Calculations on wurtzite InSb with HSE06 yield an average volume per atom of 35.1 A^3/atom. As measured, InSb (F-43m) has a volume of 33.85 Å³/atom (diffraction). Calculations on Rb2Ba3Ta2W2O15 (space group P-3m1) with r²SCAN yield an average volume per atom of 14.7 A^3/atom.